DFT results

Crystal  Symmetry  Case  Functional  Atomic volume [Å³ per atom]  measured
RhBi2  P2_1/c  -  DFT (PBE)  25.4  volume 24.14 Å³/atom (diffraction)
Mg2ScOsO6  R3  -  r2SCAN meta-GGA  10.8  -
LiGe3SbTe5  R3m  -  r²SCAN+rVV10  27.4  -
NaMgCl3  R-3  -  r2SCAN meta-GGA  22.8  -
příbramite (CuSbSe2)  Pnma  -  r²SCAN+rVV10  23.5  -
TaVH2Se4  P-6m2  -  r²SCAN+rVV10  16.3  -
CsNO2  P3_121  -  r²SCAN+rVV10  19.2  -
RbCoBr3  P6_3/mmc  -  r²SCAN+rVV10  28.6  -
Mn2CrO6  P2_1/c  -  r²SCAN+U  9.3  -
La2Cd3Sn3  R-3m  -  DFT (PBEsol)  25.6  -
Cu4FeS5  Cmc2_1  -  DFT (PBE)  17.8  -
LiVSi2O6  C2/c  -  r²SCAN+U  10.4  volume 10.33 Å³/atom (293 K, diffraction)
Rb2TlInSe4  I-42m  -  r²SCAN+rVV10  30.2  -
LiMgCu  Pnma  -  r2SCAN meta-GGA  15.4  -
TaO2Cl2  Cmmm  -  r²SCAN+rVV10  18.9  -
KFeSb2O5  C2  -  r²SCAN+U  20.6  -
RbTlW2O8  C2/c  -  r²SCANh  13.3  -
NiIr5Si4  P3m1  -  r2SCAN meta-GGA  14.5  -
Cr7Se8  C2/m  -  DFT (PBE)  18.8  volume 18.64 Å³/atom (diffraction)
K2TiS3  Cmc21  -  DFT (PBE)  27.3  -
ClF5  Pnma  without spin polarization  r2SCAN meta-GGA  14.4  -
CaZn2F6  Aea2  -  r2SCAN meta-GGA  12.1  -
rock-salt ScSb  Fm-3m  no spin  r2SCAN meta-GGA  25.4  ScSb (Fm-3m): volume 25.05 Å³/atom (diffraction)
KNaSi8  P2_1/c  -  r²SCAN+rVV10  24.0  -
NaAlTe2  I-42d  -  r²SCAN+rVV10  33.0  -
WOs2  Cmcm  -  DFT (PBE)  14.9  -
PtCu2Au2  I4/mmm  -  r2SCAN meta-GGA  14.7  -
CaRu2SiAs  I4mm  -  r²SCAN+rVV10  17.1  -
CaB2O4  Ama2  -  DFT (PBE)  9.2  CaB2O4 (Pccn): volume 10.35 Å³/atom (diffraction)
NaNiInF6  P321  -  r²SCAN+U  12.7  -
Cs3AlF6  R-3  -  r2SCAN meta-GGA  19.9  Cs3AlF6 (Fm-3m): volume 20.26 Å³/atom (diffraction)
Ca2La2O2S3  R-3m  -  r²SCAN+rVV10  21.1  -